SnO2 (P6222) | rigid-ion Morse (force field) | volume 24.0 Å³/atom; vs observed: SnO2 (P42/mnm): volume 11.92 Å³/atom (diffraction)
Ba₂TiSnO₆ (No. 99) | PBE | volume 14.0 Å³/atom
PbSiGe2 (R3m), -3% biaxial strain in the (11-20) plane | PBEsol | density of states within about 0.2 eV of the Fermi level 0.131 states/eV per atom
Nb₂V₂CN₃ (No. 8), uniaxial strain ∥ [001]: -2% | PBE | density of states within about 0.2 eV of the Fermi level 0.464 states/eV per atom | energy relative to the unstrained cell 4.762 meV/atom | uniaxial stress, positive in tension -7.666 GPa
NiSi₂ (No. 139) | PBEsol | volume 12.6 Å³/atom; vs observed: NiSi2 (Fm-3m): volume 13.17 Å³/atom (diffraction)
PbI2, sheet | PBE (remark: without LO-TO splitting) | top optical phonon 115 cm-1
wurtzite CdS (P63mc), +2.25% shear strain between [11-20] and [0001] | HSE06@PBE | calculated smallest direct gap 1.950 eV; vs observed: unstrained CdS (greenockite, P63mc): band gap 2.4 eV
YScGaN₃ (No. 8) | PET-OMAD-S (machine-learned potential) | energy of formation -1.30 eV/atom
defect chalcopyrite CdGa₂Se₄ | PW91 | calculated smallest direct gap 1.322 eV; vs observed: smallest direct gap 2.43 eV (direct, optical absorption)
BaPbTi₂O₆ (No. 123), -1% isotropic strain within the (110) plane | PBE | strain normal to the (110) plane 0.658 %
hcp Ag (P63/mmc), +0.5% uniaxial strain along [0001] | LDA | volume 16.4 Å³/atom; vs observed: unstrained Ag (P63/mmc): volume 17.81 Å³/atom (diffraction)
MnSb2O6 (P321) | r²SCAN | calculated gap between filled and empty bands at the mesh's k-points, which can be wider than the band gap (0 if under 0.1 eV) 0.28 eV
ordered Hf₀.₅Zr₀.₅S₂ (No. 164), +1.5% isotropic strain within the (0001) plane | GW (G0W0 from PBE) | calculated smallest direct gap 2.323 eV
ordered Sn₀.₅Ge₀.₄Si₀.₁ (No. 160) | GFN1-xTB (tight binding) | lowest optical phonon at the zone centre (negative if imaginary) 21.86 cm⁻¹
ordered ZnTe₀.₅Se₀.₅ (No. 115), -1% isotropic strain within the (100) plane | PBEsol+SOC | calculated smallest direct gap 0.541 eV; vs observed: unstrained ZnTe0.5Se0.5 (alloy, F-43m): band gap 2.12 eV
CdNiSeTe (No. 160) | PET-OMat-S (machine-learned potential) (remark: without LO-TO splitting) | top optical phonon 209 cm-1
L10 TiGa (No. 123) | MACE-MPA-0 (machine-learned potential) | volume 15.7 Å³/atom
TaNbC2 (P4/mmm) | PET-MAD-S 1.6 (machine-learned potential) | bulk modulus 235 GPa
Mg₂Tl₃As₃ (No. 99) | PBE | calculated band gap 0.00 eV
β-cristobalite SiO2 (I-42d), +0.5% biaxial strain in the (001) plane | PBE | lowest optical phonon at the zone centre (negative if imaginary) 116.7 cm⁻¹ | mean electronic relative permittivity 2.190 | long-wavelength refractive index (mean over directions) 1.480 | birefringence (extraordinary less ordinary index) 0.000; vs observed: unstrained SiO2 (amorphous): electronic permittivity 2.15 (high-frequency dielectric constant); unstrained SiO2 (quartz, P3121): size of the birefringence 0.009 (approximate value); unstrained SiO2 (α-quartz, P3121): refractive index 1.5442 (at 589.2 nm)
GaAl2SbAs2 (I-4m2) | SevenNet-l3i5 (machine-learned potential) | shear modulus (Hill average) 26.81 GPa | Young's modulus (Hill average) 69.85 GPa | elastic constant C11 96.53 GPa | elastic constant C12 33.35 GPa | elastic constant C13 46.22 GPa | elastic constant C33 85.91 GPa
spinel CdCr2Se4 (Fd-3m) | SCAN | volume 22.3 Å³/atom; vs observed: volume 22.12 Å³/atom (diffraction)
SrTi₂SnS₆ (No. 123) | PBEsol | lattice constant a 4.697 Å | lattice constant c 9.396 Å | density 3.960 g/cm³ | mean distance to the nearest neighbour 2.539 Å | shortest distance from Sn to its first shell of neighbours 3.288 Å | longest distance from Sn to its first shell of neighbours 3.321 Å
Magnéli phase V5O9 (P-1) | PBEsol | net moment 0.50 μB/atom
ordered Mg₀.₅Zn₀.₅Al₂O₄ (No. 216), +2.25% isotropic strain within the (001) plane | LDA | hole mass (harmonic mean over directions) 1.196 m_e
ordered Hf₀.₅Zr₀.₅O₂ (No. 14) | MACE-MPA-0+D3(BJ) (machine-learned potential) | energy of formation -3.64 eV/atom
InSn (No. 194), +0.5% isotropic strain within the (112̄0) plane | PBE+D3(BJ) | energy relative to the unstrained cell 0.151 meV/atom | mean in-plane stress, positive in tension 0.175 GPa
AlP₃N₄ (No. 25) | LDA | volume 11.1 Å³/atom
ordered MnSn₁.₅Ge₀.₅ (No. 141) | PBE | lattice constant a 4.026 Å | lattice constant c 31.20 Å
In₂GaSb₃ (No. 44) | PET-OMAD-S+D3(BJ) (machine-learned potential) | bulk modulus 47 GPa
ordered KCuSe₀.₅Te₀.₅ (No. 99) | PBEsol | mean electron mass 0.11 m_e
m-HfO₂ | vdW-DF-cx | mean electron mass 1.41 m_e